Calculated properties

(010)-oriented orthorhombic Ta₂S₅ surface (No. 59), 15.0 Å film / DFT (PBEsol) / theoretical energy band gap 0.00 eV
cubic HfSrO₃, titanium substituting for hafnium, 1 in 8 / DFT (r2SCAN) / theoretical width of the largest electronic gap close to EF 3.358 eV / theoretical energy gap between occupied and unoccupied states 3.358 eV [measured: undoped HfSrO3 (cubic perovskite, Pm-3m): band gap = 6.1 eV]
trigonal Mg₂SrN₂ (No. 164), antimony substituting for magnesium, 12.5% Sb / hybrid DFT (HSE06) (remark: doubtful) / net magnetic moment of the simulation cell (spin only) 0.250 μB / highest spin moment of any atom 0.064 μB
skippenite (Bi2Se2Te) (R-3m) / PBE+D3(BJ) / cell parameter a 4.229 angstrom / unit-cell parameter c 28.84 angstrom [measured: a = 4.218, c = 29.24 Å (tetradymite type)]
(110)-oriented tetragonal MoTiN surface (No. 109), 7.4 Å film / r²SCAN+rVV10 (remark: doubtful: it includes the strain energy of another functional's geometry) / E_surf 3.18 J m⁻²
(100)-oriented tetragonal TiHfO₄ surface (No. 113), 4.7 Å film / DFT (PBEsol) / average nearest-neighbour interatomic distance 1.856 angstrom / slab thickness d between the centres of the outermost atoms 4.251 angstrom / min. internuclear distance 1.813 angstrom
(112̄0)-oriented rhombohedral PbSnGe₂ surface (No. 160), 6.7 Å film / DFT (LDA) / N(E) within ~0.2 eV of EF 0.387 states/eV per atom
rhombohedral graphite (C), neutral vacancy, 32-atom cell / SCC-DFTB+LJ (tight binding) (remark: doubtful: the moment doesn't fit the electron count, so bands are partly filled on this k-mesh) / theoretical width of the largest electronic gap close to EF 0.450 eV / theoretical energy gap between occupied and unoccupied states 0.000 eV [measured: undoped C (diamond, Fd-3m): band gap = 5.6 eV]
Ba2ZnTeO6 (Fm-3m) / DFT (PBEsol) (remark: doubtful) / theoretical energy band gap 0.81 eV [measured: Ba2ZnTeO6 (12-layer polytype, R-3m): band gap = 3.52 eV (powder, UV-visible absorption)]
(112̄0)-oriented rhombohedral ZnS surface (No. 160), 7.7 Å film / PET-MAD-S 1.6 (machine-learned potential) / E_surf 0.52 J m⁻²
tetragonal Al₄Cu₁₅ (No. 123), lithium substituting for copper (site 5 of 6), 3.33% Li / DFT (r2SCAN) / N(E) within ~0.4 eV of EF 0.292 states/eV per atom
monoclinic Ge₃Si₃N₈ (No. 6), antimony substituting for germanium (site 3 of 3), 1 in 6 / DFT (PBE) / substitutional energy 4.41 eV